According to r²SCAN, against HSE06's band edges, a nitrogen-on-oxygen substitution (N(O)) in monoclinic HfO2 in P21/c has a defect-related photoluminescence (PL) peak energy of 2.56 eV and a classical carrier capture barrier ΔE_b of 1.60 eV. According to DFT (r2SCAN), ordered Hf1.5Zr0.5B in R-3m (spin-restricted) has a cell volume per atom of 18 Å^3/atom. At the DFT (r2SCAN) level, NbCu2 in Immm shows an enthalpy of formation of 0.1 eV/atom. According to r²SCAN+DMFT at 600 K with a fixed double counting, paramagnetic, MnCo3B4 in Pm (double counting: fixed, kelvin: 600) has a PM-state E_gap (DMFT) of 0.0 eV. According to r²SCAN+rVV10, Ag(TeO3)Cl in P-1 has a calculated E_g^dir of 0.72 eV. At the r²SCAN+rVV10 level, Bi7AuAs8S24 in P1 shows a calculated energy gap of 0.5 eV. At the r²SCAN+U level, Cu(IO3)2 in P21 shows a crystal density of 5.19 g/cm³ and an energy above the convex hull of competing phases of -60 meV per atom. Experimentally, it has a density of 5.275 g/cm³ (α, monoclinic). At the r²SCAN+rVV10 level, ordered Mg0.8Zn0.2Se (010) in Cmc21 shows a surface energy γ of 0.6 J/m². According to r²SCAN+rVV10, Sc2IrAg (331) in Fm-3m has a vacuum work function of 3.7 eV. At the DD-r²SCANH with spin-orbit coupling level, CaZnSi2P4 in I-4 shows an energy by which the lowest direct gap exceeds the band gap with the DD-r2SCANH functional of 0.02 eV. At the the study of a defect (r²SCAN, against HSE06's band edges, with one trapped carrier's self-interaction removed) level, a palladium-on-boron substitution (Pd(B)) in Mg3BN3 in P4/mmm shows a defect formation energy at mid-gap under the most favorable growth conditions of 3.48 eV and an E_form (lowest-energy defect site, midgap E_F, growth conditions favouring the defect) of 3.48 eV. At the DFT (r2SCAN) level, Sc3AlO (111) in Pm-3m shows a surface energy γ of 1.4 J/m². According to r²SCAN+rVV10, the (110) surface of AgSn2Sb3 in Cc has a surface energy γ of 0.6 J/m². At the hybrid DFT (HSE06) level, orthorhombic LaYO3 shows a calculated E_g^dir of 6.33 eV. According to hybrid DFT (HSE06), TcSi23O48 in P1 has a calculated energy gap of 2.9 eV. According to DFT (r2SCAN), ScAuSi in P-6m2 has a crystal density of 8.46 g/cm³, an energy above the convex hull of competing phases of -58 meV per atom, a cohesive energy E_c of 4.84 eV/atom and a DOS at E_F of 0.12 per eV per atom. At the r²SCAN+rVV10 level, Rb2CuTaSe4 in Fddd shows a cell volume per atom of 30 Å^3/atom. Experiment gives Rb2CuTaSe4 (Fddd) a volume of 31.01 Å³/atom (diffraction). According to r²SCAN+rVV10, the (112) surface of AgMgGaTe3 in Cm has a surface energy γ of 0.4 J/m². According to DFT (r2SCAN), TiNiSi-type TiPtGe (100) has a surface energy γ of 1.9 J/m². According to DFT (r2SCAN), interstitial He in ScNbP in Pnma has a net cell magnetic moment change ΔM for one added He atom of 0.00 μ_B. According to DFT (r2SCAN), calcite-type CrBO3 has a cell volume per atom of 9 Å^3/atom. In experiments on it, the volume is 8.59 Å³/atom (diffraction). At the DFT (r2SCAN) level, KNaPrNbO5 in P4/nmm shows a cell volume per atom of 15 Å^3/atom. At the RPBE level, D022-Mn3Ge (112) in I4/mmm (remark: on (112), next to Mn) shows a RPBE energy barrier for dissociative chemisorption of N2(g) of 0.92 eV and a RPBE transition-state energy for N2 dissociation of 0.92 eV. At the DFT (r2SCAN) level, Mn5Ga2Al in I4/mmm shows a largest site-resolved magnetic moment of 3.81 μ_B, a magnetic polarization J of 0.00 T, an absolute DOS spin polarization at E_F of 0.00 % and an energy gain of the FM state over the most stable alternative spin configuration of -67 meV per magnetic atom. According to DFT (r2SCAN), YNiGa3 in Pnma has a calculated energy gap of 0.0 eV. At the r²SCAN+rVV10 level, Rb2CO3 in P21/c shows an enthalpy of formation of -1.9 eV/atom. Experimentally, it has a formation enthalpy of -273.22 kcal/mol (298 K). At the HSE06+D3 level, CdSnSbAs in Cc shows a cell volume per atom of 30 Å^3/atom. At the r²SCAN+rVV10 level, Sn5O6 (100) in P21/c shows a surface energy γ of 0.2 J/m². According to hybrid DFT (HSE06), CuZn2GaS4 in I-42m has a net magnetic moment μ of 0.0 μB per atom. At the r²SCAN+rVV10 level, LiAg2Al in Fm-3m shows a net magnetic moment μ of 0.0 μB per atom. According to r²SCAN+rVV10, the (001) surface of TiSBr in Pmmn has a surface energy γ of 0.1 J/m². At the hybrid DFT (HSE06) level, In6Se7 in P21/m shows a calculated energy gap of 0.3 eV. Experiment gives In6Se7 (P21/m) a band gap of 0.34 eV (monoclinic, In6Te7 type, indirect).